MgCaCl4 in #12
functional: PET-OMAD-S+D3(BJ) (machine-learned potential)
lowest optical phonon at the zone centre (negative if imaginary): 74.80 cm⁻¹

Ni4GeSi3 in Pm, +1.12% shear strain between [001] and [100]
functional: r2SCAN meta-GGA
density of states within about 0.2 eV of the Fermi level: 0.281 states/eV per atom

GaS in #160, uniaxial [0001] strain of +3.6%, laterally clamped
functional: PBE+D3(BJ)
remark: doubtful
mean electron mass: 0.48 m_e

Bi2SnPb in #156, biaxially strained by +0.75% in the (0001) plane
functional: DFT (PBE)
density of states within about 0.2 eV of the Fermi level: 0.288 states/eV per atom
energy relative to the unstrained cell: 0.347 meV/atom
mean in-plane stress, positive in tension: 0.194 GPa

NbTiSr2O6 in #123, -1.2% [001] uniaxial strain
functional: PET-MAD-S 1.6 (machine-learned potential)
volume: 13 Å³/atom

Au2Na4CTe in #38
functional: PBE+D3(BJ)
remark: doubtful: the gap is so narrow that the bands may be crossed or inverted
computed band gap: 0.1 eV

Ru3Mo in #156, +2% [0001] uniaxial strain
functional: DFT (PBE)
volume: 14 Å³/atom

SnSi5 in P3m1
functional: DFT-LDA
lowest optical phonon at the zone centre (negative if imaginary): 69.70 cm⁻¹

α-Li3N, biaxially strained by +1% in the (0001) plane
functional: r2SCAN meta-GGA
computed smallest direct gap: 1.713 eV

Mo2SeTe3, sheet, +0.5% uniaxial strain along a shortest lattice vector
functional: DFT (PBE)
remark: doubtful
ionization energy: 5.1 eV

AlN in F-43m, +1.5% uniaxial strain along [111]
functional: GW (G0W0 from PBE)
computed smallest direct gap: 5.419 eV
lab value: AlN (F-43m): smallest direct gap 5.93 eV (film, spectroscopic ellipsometry)

PtPdNi2Si4 in Pm
functional: DFT-LDA
shortest distance from Pd to its first shell of neighbours: 2.412 Å
longest distance from Pd to its first shell of neighbours: 2.836 Å

MoW3S7Se in #156
functional: PBE+D3(BJ)
computed band gap: 0.7 eV

zinc-blende BeSe in F-43m
functional: PET-OMAD-S (machine-learned potential)
longitudinal speed of sound in a polycrystal: 5.772 km/s
transverse speed of sound in a polycrystal: 3.442 km/s
elastic Debye temperature: 442.1 K

ZrS2 in #164, biaxially strained by -1.5% in the (0001) plane
functional: PBE+D3(BJ)
volume: 21 Å³/atom

LiAlCl4, sheet
functional: DFT (PBEsol)
mean in-plane Young's modulus of the sheet: 33.84 N/m